Computed values

H-lanthanum borate in P21/m
functional: HSE06
calculated least direct gap: 6.56 eV
calculated band gap with spin-orbit coupling: 6.23 eV
density: 5.11 g/cm³
energy above competing phases: 10 meV/atom
measured: density = 5.06 g/cm³ (high-temperature monoclinic, directly measured density)

Mg4TiN4 in P-1
functional: HSE06
calculated least direct gap: 2.90 eV

Ba3SrSb2O9 in P-1
functional: HSE06
calculated least direct gap: 5.24 eV

Föppl-structure lithium peroxide
functional: HSE06
calculated least direct gap: 4.69 eV
density: 2.38 g/cm³
energy above competing phases: -5 meV/atom
measured: optical gap = 3.0 eV (powder, 295 K, UV/Vis diffuse reflectance), density = 2.297 g/cm³